Computed values

Sc4Se3STe2 (C2) (-2% biaxial strain in the (010) plane) was studied in HSE06, where its theoretical lowest direct bandgap equals 1.968 eV, its E_strained − E_unstrained equals 8.701 meV/atom and its average in-plane stress (tensile positive) equals -2.706 GPa.

Within r2SCAN, FePTe (P21/c) is found to have a theoretical lowest direct bandgap of 1.082 eV.

ordered Cd0.75Hg0.25S0.5Se0.5 (R3m) ((10-10) biaxial strain, ε = +2%) was studied in optB88-vdW (remark: doubtful: the gap is so narrow that the bands may be crossed or inverted), where its theoretical lowest direct bandgap equals 0.045 eV.

Within TASK, ordered Sc0.5Al0.5N (P-4m2) ((110) biaxial strain, ε = +1%) is found to have a theoretical lowest direct bandgap of 4.072 eV.

AsGa3PSb (Imm2) was studied in HSE06, where its theoretical lowest direct bandgap equals 1.065 eV.

ordered Mg0.6Zn0.4Se (I-4m2) was studied in HISS, where its theoretical lowest direct bandgap equals 3.437 eV.

Cs2Te5 (C2/m) was studied in TPSSh, where its theoretical lowest direct bandgap equals 1.311 eV.

RbK4AuAs2 (R-3m) (on the lattice of RbK4AuSb2) was studied in HISS, where its theoretical lowest direct bandgap equals 1.218 eV.

Within r2SCAN, Ag2ZnSiSTe3 (Cm) is found to have a theoretical lowest direct bandgap of 0.621 eV.

Within HSE06, CdS2Sn (Pm) (same cell size and shape as SnGeS2) is found to have a theoretical lowest direct bandgap of 1.297 eV.

Within mBJ, O3PdTe (P21/m) ((001) biaxial strain, ε = -1%) is found to have a theoretical lowest direct bandgap of 1.337 eV.

Within DD-RSH-CAM, cesium hexafluoroiodate(V) (R-3) is found to have a theoretical lowest direct bandgap of 7.852 eV.

Cl6Li2RbY (R-3) was studied in HSE06, where its theoretical lowest direct bandgap equals 6.847 eV.

Within HSE06@PBE, CaMg2Sb2 (P-3m1) (P = 4 GPa) is found to have a theoretical lowest direct bandgap of 2.035 eV.

Within GW (G0W0 from r2SCAN), ordered Mg0.5Cd0.5Te0.5S0.5 (Pm) is found to have a theoretical lowest direct bandgap of 2.253 eV.

tin monosulfide (Cmc21) was studied in vdW-DF, where its theoretical lowest direct bandgap equals 1.389 eV. In the lab, SnS (orthorhombic, Pnma) shows a smallest direct gap of 1.3 eV.

ordered Cd0.5Hg0.5S (C2) was studied in PBEsol, where its theoretical lowest direct bandgap equals 0.839 eV.

Within LAK, ordered BeSiP1.5Sb0.5 (C2) is found to have a theoretical lowest direct bandgap of 1.428 eV.

HfO6ScTa (P42nm) (under uniaxial strain of +3% in the [100] direction) was studied in CAM-B3LYP, where its theoretical lowest direct bandgap equals 8.364 eV.

ordered Ga0.25Al0.75Sb (P-43m) was studied in GLLB-SC, where its theoretical lowest direct bandgap equals 1.087 eV.

cesium bromide (P63/mmc) (initial structure: wurtzite) was studied in DD-r2SCANH, where its theoretical lowest direct bandgap equals 7.434 eV. When CsBr (Pm-3m) is measured, the band gap is 7.3 eV.

Within HSE06, In6S12Te (R-3) (remark: doubtful: it relaxed to a cell whose proportions differ from the given one's by over 8%) is found to have a theoretical lowest direct bandgap of 0.874 eV.

lithium triniobate (Cm) (P = 2 GPa) was studied in DD-RSH-CAM, where its theoretical lowest direct bandgap equals 5.132 eV. As measured, LiNb3O8 (P21/c) at ambient pressure has a band gap of 3.76 eV (powder, diffuse reflectance).

KNbS2 (P-6m2) was studied in PBEsol, where its theoretical lowest direct bandgap equals 1.379 eV.